Computed values

Formula  Space group  System  Functional  Volume [Å³/atom]  expt.
NbP  P-6m2, No. 187  -  LDA  15.3  -
SnGeSi6  R3m  +2.4% biaxial strain in the (0001) plane  PBE  23.3  -
NV  P63/mmc, No. 194  initially NiAs-type  GFN1-xTB (tight binding)  7.7  NV (Fm-3m): volume = 8.77 Å³/atom (diffraction)
Tl2SnTe3  C2/m  -2.4% biaxial strain in the (001) plane  LDA  32.3  -
CoRuSi4  R-3m, No. 166  -  PBE  14.0  -
AgCu2Pt  P2/m, No. 10  biaxially strained by +1% in the (001) plane  PBEsol  14.0  -
BiNbO6Pb2  Pmm2, No. 25  -  rev-vdW-DF2  17.0  -
BaO7Pb2Zr  Imma, No. 74  -  PBEsol  14.5  -